Computed values

DFT-r2SCAN gives Ga₄Al₂P₅Sb [P3m1] (on the lattice of Ga4Al2As5Sb) a lowest ω_opt(Γ) (< 0 if imaginary) of 45.03 cm-1. PBE0 predicts that RbTlInNbTe₄ [I222] has a calculated bandgap of 2.27 eV. Measurements on unstrained YInO3 (P63cm) find a highest zone-centre phonon of 611 cm⁻¹ (powder, 295 K, Raman). DFT-r2SCAN gives yttrium indium oxide [Pna2₁] (on the lattice of BiInO3) (remark: without LO-TO splitting) a maximum zone-center phonon frequency (no LO-TO splitting) of 526 cm-1. r2SCAN+D3(BJ) gives Lu₂Ga₂SiGe₃O₁₄ [C2/m] a conduction-band effective mass of 0.33 m_e.